DFT results

r2SCAN meta-GGA run on cubic Fe₃O₄, P = 15 GPa finished: density of states within about 0.4 eV of the Fermi energy = 0.424 states/eV per atom, spin polarisation in the vicinity of the Fermi level = -98.64 %
PBEsol+D3 run on Cd₂Sr₂BaO₅ (C2/m) (remark: doubtful) finished: hole eff. mass (directional harmonic avg.) = 1.443 m0
r2SCAN meta-GGA run on Al₂PdPtZr₂ (P6̄m2) (remark: without LO-TO splitting) finished: highest Γ-point phonon frequency = 317 cm⁻¹
HSE06 hybrid DFT run on Al₄In₄SbAs₇ (R3m) (remark: doubtful: the gap is so narrow that the bands may be inverted) finished: hole eff. mass (directional harmonic avg.) = 0.199 m0
HSE06 hybrid DFT run on GaMn₂Ta (P4/mmm) finished: magnetic moment = 1.5 μB per atom
DFT (PBEsol) run on ordered In₀.₂₅Ga₀.₇₅N (Amm2) finished: E_f = -0.4 eV atom⁻¹
HSE06 hybrid DFT run on SrAgSi (I-4m2) finished: calculated E_g = 0.0 eV
r2SCAN meta-GGA run on Al₅Mo (P6₃22) finished: lattice parameter a = 4.870 Å, c = 8.826 Å, crystallographic density D_x = 4.229 g/cm3, mean nearest-neighbour distance = 2.737 Å [measured: a = 4.912, c = 8.86 Å (diffraction); Al5Mo (phase not stated): density 3.981 g/cm³ (X-ray)]
PET-OMat-S (machine-learned potential) run on GeSi₈C (R3m) finished: G_H = 56.68 GPa, Young's modulus E in the Hill approximation = 140.4 GPa, elastic constant C11 = 157.4 GPa, elastic constant C12 = 51.19 GPa, elastic constant C13 = 46.27 GPa, elastic constant C33 = 207.2 GPa
vdW-DF3-opt2 run on Ga₃In₂BSb₆ (Pmm2) finished: density of states within about 0.4 eV of the Fermi energy = 0.104 states/eV per atom
r2SCAN+D3(BJ)-ATM run on Ag₂Ba₂SeTeF₂ (P4mm), (100) biaxial strain, ε = +1.5% finished: calculated E_g = 1.7 eV
r2SCAN meta-GGA run on TeO3 (R-3c), -4.5% biaxial strain in the (11-20) plane, other dimensions held finished: elastic strain energy = 57.43 meV per atom, average in-plane stress (σ_xx + σ_yy)/2 (tensile > 0) = -19.54 GPa
r2SCAN meta-GGA run on Au₂SrBa₃O₄I₂ (Cm) finished: average electronic part of the relative permittivity = 3.845, n_avg (long-wavelength limit, mean over directions) = 1.961
DFT-LDA run on Mg2Zn2OTe3 (Cm) (remark: doubtful: it includes the strain energy of another functional's geometry) finished: E_f = -0.9 eV atom⁻¹
DFT (PBEsol) run on ordered Sn₀.₇₅Si₀.₂₅O₂ (P3) finished: V/N = 21 Å³ per atom
DFT (PBEsol) run on Pd4Si (Cmmm) finished: lowest optical phonon frequency at Γ (imaginary shown as negative) = 100.4 cm⁻¹